At the r2SCAN level, Sr$_2$NiRhO$_6$ (strontium nickel rhodium oxide) (P1, triclinic) shows a largest atomic moment of 1.56 μB, a magnetisation of 0.00 T and a lead of parallel spins over the best other order of -9.1 meV per magnetic atom.
At the r2SCAN level, Lu$_3$AuO$_4$ (lutetium gold oxide) (Cmcm, orthorhombic) shows a density of 10.11 g/cm³, an energy above competing phases of 124 meV/atom and a cohesive energy of 6.69 eV/atom.
At the r2SCAN level, FeV2Se4 (C2/m) shows a magnetic moment of 0.0 μB/atom.
According to HSE06, LiYZnO3 (P3m1) has a calculated band gap of 4.0 eV.
According to r2SCAN, MgZnMn$_3$Ti$_3$O$_{12}$ (R3, rhombohedral) has a volume of 10 Å³/atom.
According to rev-vdW-DF2, (BrCl)(Cl$_2$)(ICl$_3$) (P1, triclinic) has a formation energy of -0.2 eV/atom.
When Ag2V4O11 (C2/m) is measured, the volume is 12.13 Å³/atom (diffraction). According to r2SCAN, Ag2V4O11 (Cm) has a volume of 13 Å³/atom.
At the r2SCAN level, K$_2$ZnSiTe$_4$ (C2, monoclinic) shows a formation energy of -0.7 eV/atom.
According to r²SCAN+U, Li$_2$CrO$_3$ (lithium chromium oxide) (C2/m, monoclinic) has a volume of 9 Å³/atom.
At the r2SCAN level, LaPtGe (Pnma) shows a volume of 22 Å³/atom.
According to r2SCAN, ThIrB (thorium iridium boride) (P2$_1$2$_1$2$_1$, orthorhombic) has a density of 13.81 g/cm³, a cohesive energy of 7.17 eV/atom and a states at Fermi level of 0.197 per eV per atom.
According to r2SCAN, diniobium nitride (Pnnm, orthorhombic) (without spin polarization) has a shear modulus of 130 GPa and a Young's modulus of 334 GPa.
According to r2SCAN, dichlorine monoxide (I4$_1$/amd, tetragonal) has an electronic permittivity by r2SCAN of 3.31.
In experiments on BPO4 (P3121), the volume is 9.48 Å³/atom (diffraction). According to r2SCAN, boron phosphate (Cc, monoclinic) has a volume of 11 Å³/atom.
At the r2SCAN level, Heusler Ru$_2$NbGa shows a shear modulus of 124.2 GPa and a Young's modulus of 320 GPa.
At the PBE level, Na$_2$PtP$_2$ (sodium platinum phosphide) (Cmcm, orthorhombic) shows a formation energy of -0.3 eV/atom.
According to GW (G0W0 from r²SCAN), KB$_2$F$_7$ (P2$_1$/c, monoclinic) has a calculated band gap of 13.9 eV.
At the r²SCAN+rVV10 level, BaPdS$_2$ (barium palladium sulfide) (Cmcm, orthorhombic) shows a bulk modulus of 49 GPa.
At the PBE level, titanium difluoride (Fm$\bar{3}$m, cubic) shows a magnetic moment of 0.0 μB/atom.
At the r2SCAN level, CaMg$_3$Se$_4$ (calcium magnesium selenide) (P3m1, trigonal) shows a volume of 27 Å³/atom.
At the PBE level, BaZnB$_2$O$_5$ (C2, monoclinic) shows a calculated least direct gap of 4.03 eV.
At the r2SCAN level, Zr$_3$N$_3$SBr (Cmcm, orthorhombic) shows a density of 5.04 g/cm³, an energy above competing phases of 117 meV/atom and a cohesive energy of 6.30 eV/atom.
According to r²SCAN+rVV10, LaBiO$_2$Te (Cmcm, orthorhombic) has a volume of 21 Å³/atom.
At the r2SCAN level, NeV$_2$S$_4$ (C2/m, monoclinic) shows a volume of 23 Å³/atom.